Calculated properties

Crystal  Symmetry  Theory  Remark  E_f [eV atom⁻¹]  experiment
ordered CdTe0.25Se0.75  P-43m  PBEsol  -  -0.50  -
γ-Si3N4  -  LDA  doubtful: it includes the strain energy of another functional's geometry  -1.60  formation enthalpy -1.149 eV/atom (powder, oxide melt drop solution calorimetry)
TaAl  Cmmm  PET-OMat-S (machine-learned potential)  doubtful: it relaxed to a cell whose proportions differ from the given one's by over 8%  -0.23  TaAl (phase not stated): formation enthalpy -19.2 kcal/mol (298 K)
MnP-type PdGe  Pnma  r²SCAN+rVV10  doubtful: it includes the strain energy of another functional's geometry  -0.44  -
Ba3Zr2SnO9  Cmmm  PW91  doubtful: it includes the strain energy of another functional's geometry  -3.04  -
ilmenite CdSnO3  -  r2SCAN  -  -1.67  -
In3BN4  P-43m  PBE  doubtful: it includes the strain energy of another functional's geometry  0.11  -
La3Y3Ta2O14  Pm  PBE  doubtful: it includes the strain energy of another functional's geometry  -3.41  -
ordered PdGe0.5Si0.5  Pmc21  LDA  doubtful: it includes the strain energy of another functional's geometry  -0.50  -
Ga2AsBr  Pmn21  PBEsol  -  -0.25  -
Zr4CAs4  I4/mmm  PET-OMat-S (machine-learned potential)  -  -0.44  -
BiSbSeTe2  P21/m  r²SCAN+rVV10  doubtful: it includes the strain energy of another functional's geometry  -0.27  -